alpha-calcium hydride / vdW-DF3-opt2 / formation energy -0.7 eV per atom; vs observed: formation enthalpy = -186.2 kJ/mol (298 K)
rock-salt RbF in Fm-3m / rev-vdW-DF2 / lattice parameter a 5.646 Å; vs observed: a = 5.66 Å (rock-salt)
Cs2PdSe8 in I41/acd / r2SCAN-L / formation energy -0.6 eV per atom
Zn2MoO4(SeO3) in P21, No. 4 / r2SCAN0 / atomic volume 14 Å³ per atom; vs observed: volume = 13.87 Å³/atom (293 K, diffraction)
Li2GeO3 in Cmc21 / HSEsol / static dielectric constant ε0 6; vs observed: static permittivity = 6.36 (powder, Hakki-Coleman microwave resonator)
calcite (calcium carbonate) / r2SCAN0 / static dielectric constant ε0 8; vs observed: static permittivity = 8 (calcite, 300 K)
YAG (YAG) / LDA / highest zone-centre mode frequency (LO/TO splitting included) 868 1/cm
zirconium dodecaboride in Fm-3m, No. 225 / r2SCAN+D3 / lattice parameter a 7.367 Å; vs observed: a = 7.408 Å
dwornikite (NiSO4·H2O) / PBE / calculated Eg (direct) 1.69 eV
roquesite (copper indium sulfide) / r2SCAN0 (remark: the highest polar mode's) / ωTO(Γ) 334 1/cm
hexagonal Laves phase GdRu2 / optB86b-vdW / atomic volume 18 Å³ per atom
Nd3Ni13B2 in P6/mmm / revTPSS / atomic volume 13 Å³ per atom; vs observed: volume = 13.14 Å³/atom (diffraction)